Task: estimate the r²SCAN result for Zn$_{2}$SrAs$_{2}$ (P$\bar{3}$m1).
Answer: formation energy from the elements -0.8 eV atom⁻¹

Q: What does r²SCAN give for Cd$_{3}$(CO$_{3}$)(SeO$_{3}$)(OH)$_{2}$ (Pnma)?
A: The formation energy from the elements is -1.3 eV atom⁻¹.

Task: estimate the r²SCAN result for La$_{9}$BaGe$_{2}$S$_{8}$ (P4/nmm).
Answer: formation energy from the elements -2.2 eV atom⁻¹

Q: What does HSEsol give for Ba$_{24}$LiSb$_{6}$I$_{29}$ (Cm)?
A: The formation energy from the elements is -1.8 eV atom⁻¹.

Task: estimate the r2SCAN+rVV10 result for MoB$_{2}$O$_{6}$ (P2$_{1}$).
Answer: formation energy from the elements -2.2 eV atom⁻¹

Q: What does r²SCAN give for Mg$_{3}$Se$_{2}$S (P6$_{3}$/mmc)?
A: The formation energy from the elements is -1.5 eV atom⁻¹.

Q: What does r2SCAN+rVV10 give for HfGaSe$_{3}$ (R3m)?
A: The formation energy from the elements is -1.0 eV atom⁻¹.

Q: What does r2SCAN+rVV10 give for Cd$_{8}$Hg$_{22}$GdLiS$_{32}$ (P$\bar{4}$2m)?
A: The formation energy from the elements is -0.4 eV atom⁻¹.

Task: estimate the r²SCAN result for Ni$_{2}$La (P6$_{3}$/mmc).
Answer: formation energy from the elements -0.2 eV atom⁻¹
In experiments on Ni2La (phase not stated), the formation enthalpy is -59.9 kJ/mol, or -0.207 eV/atom.

Q: What does r2SCAN+rVV10 give for α-LiUO2(AsO4) (P-1)?
A: The formation energy from the elements is -2.4 eV atom⁻¹.

Q: What does HSE06+D3 give for Mg$_{5}$SeS$_{4}$ (C2/m)?
A: The formation energy from the elements is -1.7 eV atom⁻¹.

Q: What does r2SCAN+rVV10 give for Pr₄PdO₇ (C2/m)?
A: The formation energy from the elements is -3.2 eV atom⁻¹.

Q: What does vdW-DF-cx give for NdCa$_{2}$N$_{2}$Cl (P$\bar{3}$m1)?
A: The formation energy from the elements is -1.7 eV atom⁻¹.

Task: estimate the r²SCAN result for YPb$_{2}$SbO$_{6}$ (P2$_{1}$/c).
Answer: formation energy from the elements -2.1 eV atom⁻¹

Task: estimate the HSE06 result for PdZn$_{38}$O$_{40}$ (P3m1).
Answer: formation energy from the elements -1.5 eV atom⁻¹

Q: What does r2SCAN+rVV10 give for LiGdHg6Cd4Te4Se8 (P1)?
A: The formation energy from the elements is -0.6 eV atom⁻¹.

Q: What does r²SCAN give for Ti₂NbWC₄ (I4̄m2)?
A: The formation energy from the elements is -0.7 eV atom⁻¹.

Task: estimate the r²SCAN result for NiCdMgO$_{4}$ (Imma).
Answer: formation energy from the elements -1.6 eV atom⁻¹

Q: What does HSEsol give for W$_{2}$CuBiO$_{8}$ (P2/c)?
A: The formation energy from the elements is -1.8 eV atom⁻¹.

Q: What does r²SCAN give for TaTi$_{3}$N$_{2}$ (Cmcm)?
A: The formation energy from the elements is -1.3 eV atom⁻¹.

Q: What does r2SCAN+rVV10 give for (CPSF6)(C2PF6)(C2SF6)14 (Pm)?
A: The formation energy from the elements is -1.2 eV atom⁻¹.

Q: What does r²SCAN give for vasilite (Pd$_{16}$S$_{7}$)?
A: The formation energy from the elements is -0.3 eV atom⁻¹.
Measurements on it find a formation enthalpy of -579 kJ/mol (give or take 0.016, at 298 K, by high-temperature mixing calorimetry).

Task: estimate the r2SCAN+rVV10 result for Sn$_{6}$GaCa$_{7}$KTe$_{7}$O$_{42}$ (P3).
Answer: formation energy from the elements -2.0 eV atom⁻¹

Q: What does r²SCAN give for Sc$_{3}$O (P6$_{3}$22)?
A: The formation energy from the elements is -1.6 eV atom⁻¹.

Q: What does r2SCAN+rVV10 give for Bi$_{4}$Sn$_{2}$Ti$_{12}$KSb$_{8}$ (Pmm2)?
A: The formation energy from the elements is -0.4 eV atom⁻¹.

Task: estimate the r2SCANh result for Ca$_{8}$Ge$_{15}$OsO$_{40}$ (Pm).
Answer: formation energy from the elements -2.2 eV atom⁻¹

Q: What does r²SCAN give for Ti$_{2}$ZrGeSi$_{5}$ (Cmcm)?
A: The formation energy from the elements is -0.6 eV atom⁻¹.

Q: What does r²SCAN give for AlThLa$_{2}$C (P4/mmm)?
A: The formation energy from the elements is -0.3 eV atom⁻¹.

Q: What does r²SCAN give for antiperovskite SnMn$_{3}$N?
A: The formation energy from the elements is -0.3 eV atom⁻¹.

Q: What does r2SCAN+rVV10 give for PbO (Cmcm)?
A: The formation energy from the elements is -1.2 eV atom⁻¹.
As measured, PbO (phase not stated) has a formation enthalpy of -217 kJ/mol (298 K).

Task: estimate the r²SCAN result for Ti$_{4}$Bi$_{4}$BaO$_{15}$ (Cc).
Answer: formation energy from the elements -2.5 eV atom⁻¹

Q: What does r2SCANh give for Be15Sc2Ge15N32 (P1)?
A: The formation energy from the elements is -0.8 eV atom⁻¹.